Calculated properties

When Pd4Ag3Al (I4/mmm) is calculated with HSE06, the volume is 15.7 A^3/atom.
We ran PBEsol on NaLi<sub>2</sub>Rh<sub>3</sub>Te<sub>6</sub> (R-3) and found that its volume is 22.6 A^3/atom.
When Cr<sub>2</sub>S<sub>3</sub>Se (P3m1) (+1% biaxial strain in the (0001) plane) is calculated with r2SCAN+rVV10, the volume is 17.3 A^3/atom.
When C<sub>3</sub>H<sub>20</sub>N<sub>4</sub>O<sub>10</sub> (Fmm2) (at 4 GPa) is calculated with rVV10, the volume is 7.2 A^3/atom. In the lab, C3H20N4O10 (Fmm2) at ambient pressure shows a volume of 8.10 Å³/atom (diffraction).
When titanite-type CaGe2O5 (C2/c) (+2.4% biaxial strain in the (100) plane) is calculated with r²SCAN, the volume is 11.9 A^3/atom. In experiments on unstrained CaGe2O5 (P1), the volume is 11.28 Å³/atom (diffraction).
We ran rev-vdW-DF2 on BF<sub>2</sub> (P2<sub>1</sub>/c) (at 2 GPa) and found that its volume is 11.6 A^3/atom. As measured, BF2 (P21/c) at ambient pressure has a volume of 14.07 Å³/atom (diffraction).
When SnReS<sub>4</sub> (P3m1) is calculated with r2SCAN+rVV10, the volume is 20.4 A^3/atom.
We ran PET-OMAD-S (machine-learned potential) on BaCd<sub>2</sub> (P6/mmm) and found that its volume is 30.9 A^3/atom.